Simulation summary

Q: What does r²SCAN give for triclinic SnSi₃O₈ (P1, #1)?
A: The ρ_calc is 2.429 g/cm3, the ⟨d_NN⟩ is 1.642 Å, the lattice constant a is 5.053 Å, the unit cell dimension b is 7.211 Å, the c-axis length is 7.257 Å and the average Sn-site bond length (4 nearest neighbors) is 1.936 Å.

Task: estimate the rev-vdW-DF2 result for rhombohedral PbSnSeTe (R3m, #160).
Answer: ρ_calc 7.178 g/cm3, ⟨d_NN⟩ 3.086 Å, lattice constant a 4.434 Å, c-axis length 21.71 Å and average Pb-site bond length (6 nearest neighbors) 3.168 Å

Task: estimate the GGA-PBEsol result for trigonal Sn₆CO (P312, #149).
Answer: ρ_calc 7.223 g/cm3, ⟨d_NN⟩ 2.426 Å, lattice constant a 5.946 Å, c-axis length 5.559 Å and average Sn-site bond length (2 nearest neighbors) 2.444 Å

Q: What does GGA-PBEsol give for LiAg2Cd (Fm-3m)?
A: The ρ_calc is 8.219 g/cm3, the ⟨d_NN⟩ is 2.801 Å, the lattice constant a is 6.470 Å and the average Li-site bond length (8 nearest neighbors) is 2.801 Å.

Q: What does r²SCAN give for tetragonal Nb₃HfO₈ (P4̄2m, #111)?
A: The ρ_calc is 7.475 g/cm3, the ⟨d_NN⟩ is 2.004 Å, the lattice constant a is 5.031 Å, the c-axis length is 5.137 Å and the average Nb-site bond length (4 nearest neighbors) is 2.012 Å.

Task: estimate the GGA-PBEsol result for NiAl2 (P-3m1).
Answer: ρ_calc 4.628 g/cm3, ⟨d_NN⟩ 2.452 Å, lattice constant a 2.776 Å, c-axis length 6.055 Å and average Ni-site bond length (6 nearest neighbors) 2.452 Å

Task: estimate the GGA-PBE result for rhombohedral WTiCN (R3m, #160).
Answer: ρ_calc 10.53 g/cm3, ⟨d_NN⟩ 2.135 Å, lattice constant a 3.052 Å, c-axis length 15.11 Å and average W-site bond length (6 nearest neighbors) 2.177 Å

Task: estimate the GGA-PBEsol result for trigonal Cd₄Pb₂Se₃Te₃ (P3m1, #156).
Answer: ρ_calc 5.972 g/cm3, ⟨d_NN⟩ 2.754 Å, lattice constant a 4.474 Å, c-axis length 23.80 Å and average Pb-site bond length (4 nearest neighbors) 3.023 Å

Q: What does GGA-PBE give for hexagonal AlInZr₄C₂ (P6̄m2, #187)?
A: The ρ_calc is 6.125 g/cm3, the ⟨d_NN⟩ is 2.506 Å, the lattice constant a is 3.344 Å, the c-axis length is 14.86 Å and the average In-site bond length (12 nearest neighbors) is 3.272 Å.

Task: estimate the r²SCAN result for LaHf2TaO8 (I-4).
Answer: ρ_calc 9.076 g/cm3, ⟨d_NN⟩ 2.006 Å, lattice constant a 5.254 Å, c-axis length 10.67 Å and average La-site bond length (8 nearest neighbors) 2.436 Å

Experiment gives Sb (P63/mmc) a = 3.33, c = 5.23 Å (diffraction). Experiment gives Sb (hexagonal, R-3m) a density of 6.69 g/cm³ (293 K).
Task: estimate the GGA-PBEsol result for hexagonal Sb (antimony) (P6₃/mmc, #194).
Answer: ρ_calc 7.723 g/cm3, ⟨d_NN⟩ 3.267 Å, lattice constant a 3.403 Å, c-axis length 5.221 Å and shortest distance between antimony and a neighbouring atom 3.267 Å

When Al2Sc (Fd-3m) is measured, the density is 3.017 g/cm³ (X-ray density) and a = 7.58 Å (powder XRD).
Q: What does GGA-PBE give for C15 Al₂Sc (Fd3̄m, #227)?
A: The ρ_calc is 3.008 g/cm3, the ⟨d_NN⟩ is 2.837 Å, the lattice constant a is 7.588 Å and the average Al-site bond length (6 nearest neighbors) is 2.683 Å.

Q: What does GGA-PBE give for PbGe3SSe3 (R3m)?
A: The ρ_calc is 5.921 g/cm3, the ⟨d_NN⟩ is 2.740 Å, the lattice constant a is 4.029 Å, the c-axis length is 41.54 Å and the average Pb-site bond length (6 nearest neighbors) is 3.111 Å.

Q: What does GGA-PBEsol give for tetragonal AlGa₂P₃ (I4̄m2, #119)?
A: The ρ_calc is 3.550 g/cm3, the ⟨d_NN⟩ is 2.358 Å, the lattice constant a is 3.856 Å, the c-axis length is 16.32 Å and the average P-site bond length (4 nearest neighbors) is 2.359 Å.

As measured, Fe4N (Pm-3m) has a density of 7.21 g/cm³ (roaldite, γ').
Q: What does GGA-PBEsol give for cubic Fe₄N (tetrairon nitride) (Pm3̄m, #221)?
A: The ρ_calc is 7.784 g/cm3.

Q: What does GGA-PBE give for hexagonal Cd₃Cs₂As₂Se (P6/mmm, #191)?
A: The ρ_calc is 2.787 g/cm3, the ⟨d_NN⟩ is 3.141 Å, the lattice constant a is 8.640 Å, the c-axis length is 7.665 Å and the average As-site bond length (3 nearest neighbors) is 2.494 Å.

Q: What does GGA-PBE give for Sn2ZrTiO6 (P4mm)?
A: The ρ_calc is 5.473 g/cm3, the ⟨d_NN⟩ is 2.008 Å, the lattice constant a is 5.576 Å, the c-axis length is 4.612 Å and the shortest distance between tin and a neighbouring atom is 2.410 Å.

Task: estimate the GGA-PBEsol result for hexagonal TaMg₁₄Na (P6̄m2, #187).
Answer: ρ_calc 2.562 g/cm3, ⟨d_NN⟩ 3.062 Å, lattice constant a 6.330 Å, c-axis length 10.16 Å and average Ta-site bond length (12 nearest neighbors) 3.087 Å

Q: What does GGA-PBEsol give for monoclinic NiPdGeSi (Pm, #6)?
A: The ρ_calc is 7.981 g/cm3, the ⟨d_NN⟩ is 2.354 Å, the lattice constant a is 5.430 Å, the unit cell dimension b is 3.423 Å, the c-axis length is 5.950 Å and the conventional unit cell angle β is 90.03 degrees.

Q: What does r2SCAN+rVV10 give for InBN2 (Aem2)?
A: The ρ_calc is 5.687 g/cm3, the ⟨d_NN⟩ is 1.609 Å, the lattice constant a is 6.378 Å, the unit cell dimension b is 5.755 Å, the c-axis length is 4.888 Å and the average In-site bond length (3 nearest neighbors) is 2.086 Å.

Task: estimate the GGA-PBE result for trigonal Ni₇CoSi₄ (P3̄m1, #164).
Answer: ρ_calc 7.347 g/cm3, ⟨d_NN⟩ 2.334 Å, lattice constant a 3.903 Å, c-axis length 9.973 Å and average Co-site bond length (14 nearest neighbors) 2.558 Å

Measurements on WO2 (MoO2 type, monoclinic, P21/c) find a density of 10.82 g/cm³ (X-ray).
Task: estimate the DFT-LDA result for rutile-type tungsten dioxide.
Answer: ρ_calc 11.06 g/cm3, ⟨d_NN⟩ 1.956 Å, lattice constant a 4.933 Å, c-axis length 2.665 Å and average W-site bond length (6 nearest neighbors) 2.005 Å

In experiments on ZnS (phase not stated), the density is 4.09 g/cm³ (Irtran 2).
Q: What does GGA-PBEsol give for ZnS (P63/mmc)?
A: The ρ_calc is 5.069 g/cm3, the ⟨d_NN⟩ is 2.518 Å, the lattice constant a is 3.561 Å, the c-axis length is 5.812 Å and the shortest distance between zinc and a neighbouring atom is 2.518 Å.

Q: What does DFT-LDA give for trigonal Ga₂CS (P3m1, #156)?
A: The ρ_calc is 4.941 g/cm3, the ⟨d_NN⟩ is 2.046 Å, the lattice constant a is 3.435 Å, the c-axis length is 6.036 Å and the mean first-shell distance ⟨R⟩ for the Ga site is 1.993 Å.

Task: estimate the GGA-PBE result for BaTaO3 (Pm-3m).
Answer: ρ_calc 8.654 g/cm3, ⟨d_NN⟩ 2.234 Å, lattice constant a 4.127 Å and average Ta-site bond length (6 nearest neighbors) 2.063 Å

Q: What does GGA-PBEsol give for orthorhombic AlCo₃ (Pmmn, #59)?
A: The ρ_calc is 7.746 g/cm3, the ⟨d_NN⟩ is 2.452 Å, the lattice constant a is 4.052 Å, the unit cell dimension b is 4.999 Å, the c-axis length is 4.313 Å and the average Co-site bond length (12 nearest neighbors) is 2.489 Å.

Q: What does GGA-PBE give for tetragonal Sn₂TiN₄ (I4̄2d, #122)?
A: The ρ_calc is 5.480 g/cm3, the ⟨d_NN⟩ is 1.970 Å, the lattice constant a is 7.458 Å, the c-axis length is 7.437 Å and the average Sn-site bond length (4 nearest neighbors) is 2.071 Å.

As measured, LiAsO3 (C2/c) has a density of 3.66 g/cm³ (single crystal, pycnometry).
Task: estimate the PBE+D3(BJ) result for rhombohedral LiAsO₃ (lithium metaarsenate) (R3m, #160).
Answer: ρ_calc 2.850 g/cm3, ⟨d_NN⟩ 1.717 Å, lattice constant a 5.711 Å and average As-site bond length (3 nearest neighbors) 1.670 Å

Q: What does r²SCAN give for KIF4 (I4/mcm)?
A: The ρ_calc is 3.560 g/cm3 and the lattice constant a is 6.308 Å.

Task: estimate the r²SCAN result for orthorhombic Sn₂CSi₅ (Cmm2, #35).
Answer: ρ_calc 3.972 g/cm3, ⟨d_NN⟩ 2.214 Å, lattice constant a 7.617 Å, unit cell dimension b 7.762 Å, c-axis length 5.514 Å and average C-site bond length (4 nearest neighbors) 2.151 Å

Q: What does GGA-PBE give for tetragonal Al₄Ga (I4/mmm, #139)?
A: The ρ_calc is 3.510 g/cm3, the ⟨d_NN⟩ is 2.854 Å, the lattice constant a is 2.898 Å, the c-axis length is 20.01 Å and the average Ga-site bond length (12 nearest neighbors) is 2.896 Å.

Q: What does GGA-PBE give for cubic Ga₂PSb (F4̄3m, #216)?
A: The ρ_calc is 4.793 g/cm3, the ⟨d_NN⟩ is 2.482 Å and the lattice constant a is 11.74 Å.